## MoSSe, atomically thin sheet
optB86b-vdW results
remark: doubtful
valence band maximum below the vacuum level: 5.47 eV

## titanium(IV) oxide(B) (space group C2/m), (001) face, 19.0 Å thick layer
DFT-PBE results
valence band maximum below the vacuum level: 6.91 eV
experiment: TiO2 (P42/mnm): ionisation energy 7.36 eV (single crystal, (001) face, photoelectron spectroscopy)

## BN (boron nitride) (space group P-6m2), atomically thin sheet, 1L nanosheet
DFT (LDA) results
valence band maximum below the vacuum level: 6.09 eV

## (11-20)-oriented InBP2 surface (space group R3m), 3.6 Å thick layer
DFT (LDA) results
valence band maximum below the vacuum level: 5.55 eV

## beta-Ge3N4 (space group P63/m), (0001) surface, 7.7 Å film
DFT-PBE results
valence band maximum below the vacuum level: 5.93 eV

## Mo4S6TeSe, atomically thin sheet
DFT-PBEsol results
remark: doubtful
valence band maximum below the vacuum level: 5.79 eV

## Bi3SbTe6, neutral Te vacancy defect (site 5 of 6) in a sheet, simulation box of 20 atoms
HSE06@PBE results
remark: doubtful
valence band maximum below the vacuum level: 4.84 eV

## (111)-oriented antifluorite dipotassium monosulfide surface, 8.5 Å thick layer
DFT (LDA) results
valence band maximum below the vacuum level: 3.46 eV

## NiGa2S4, sheet
DFT-PBE results
valence band maximum below the vacuum level: 4.48 eV

## KLaC2O6 (space group Cm), (010) surface, 10.4 Å film
DFT-PBEsol results
valence band maximum below the vacuum level: 6.22 eV

## (010)-oriented ordered CdS0.5Se0.5 surface (space group Pmc2_1), 21.9 Å thick layer
HSE06@PBE results
valence band maximum below the vacuum level: 6.25 eV

## WSe2, sheet
HSE06+D3(BJ)-ATM results
valence band maximum below the vacuum level: 5.46 eV

## In4Te2SeS (space group Cm), atomically thin sheet, 1L nanosheet
PBE+D3(BJ) results
remark: doubtful
valence band maximum below the vacuum level: 5.17 eV

## MoTe2 (molybdenum(IV) telluride), atomically thin sheet
DFT-PBEsol results
valence band maximum below the vacuum level: 4.96 eV

## (100)-oriented Hg2MgSTe2 surface (space group Imm2), 4.5 Å thick layer
DFT-PBE results
valence band maximum below the vacuum level: 5.23 eV

## (010)-oriented Ge3SSeTe surface (space group Cm), 7.9 Å thick layer
DFT-PBEsol results
valence band maximum below the vacuum level: 4.86 eV